Computed values

Task: estimate the PBE result for Ti2CuRuNi2Al2 (space group P4mm) (2/2 superlattice).
Answer: magnetic moment 0.01 Bohr magnetons per atom

Q: What does MACE-MPA-0 (machine-learned potential) give for Y2TaNbO8 (space group P2) (1/1 superlattice)?
A: The bulk modulus B_0 is 138 GPa.

Task: estimate the RPBE result for HfZrNbN3 (space group P3m1).
Answer: N(E) within ~0.4 eV of E_F 0.363 states/eV per atom

Q: What does PBEsol give for Mn2Cu2Cd2AlIn (space group P4mm) (2/2 superlattice)?
A: The calculated density is 8.230 g/cm^3, the average distance from each atom to its closest neighbor is 2.687 Å, the unit-cell edge length a is 2.921 Å, the cell parameter along the c axis is 28.55 Å, the average distance from Al to its 12 nearest neighbors is 2.677 Å and the average distance from In to its 12 nearest neighbors is 2.830 Å.

Q: What does r2SCAN+D3(BJ)-ATM give for ScY2GaN4 (space group R-3m)?
A: The theoretical band gap is 0.96 eV.

Q: What does MACE-MPA-0+D3(BJ) (machine-learned potential) give for In3GaTe2S2 (space group P3m1)?
A: The bulk modulus B_0 is 25 GPa.

Q: What does r2SCAN+rVV10 give for TaNbW2Mo2 (space group Amm2) (1/1 superlattice) (remark: doubtful: it includes the strain energy of another functional's geometry)?
A: The formation energy per atom is -0.05 eV atom⁻¹.

Task: estimate the GW (G₀W₀@PBE) result for fluorite-type SrCl2 (space group Fm-3m).
Answer: theoretical band gap 7.58 eV
In experiments on it, the band gap is 7.5 eV (Cl K and L2).